{"formula": "Co7Pd", "sg": "#187", "xc": "MACE-MPA-0 (machine-learned potential)", "E_form [eV/atom]": 0.0}
{"formula": "CuNb13O33", "sg": "#12", "case": "(100) in-plane biaxial strain of +3%", "xc": "HSE06", "cell parameter a [Å]": 22.02, "cell parameter along the b axis [Å]": 3.910, "lattice constant c [Å]": 15.91, "calculated density [g/cm³]": 4.365, "average nearest-neighbor distance ⟨d_NN⟩ [Å]": 1.861, "shortest Cu–X distance (X in the first shell) [Å]": 1.815, "expt.": "CuNb13O33 (C2/m): a = 22.485, b = 3.818, c = 15.378 Å (single crystal, 294 K, single-crystal diffraction, on the paper's own axes)"}
{"formula": "La4AuAg2In", "sg": "#166", "xc": "r²SCAN", "cell parameter a [Å]": 5.431, "lattice constant c [Å]": 26.53, "calculated density [g/cm³]": 7.962, "average nearest-neighbor distance ⟨d_NN⟩ [Å]": 3.223}
{"formula": "CuAu2In2", "sg": "#164", "xc": "RPA@r²SCAN", "E_form [eV/atom]": -0.1}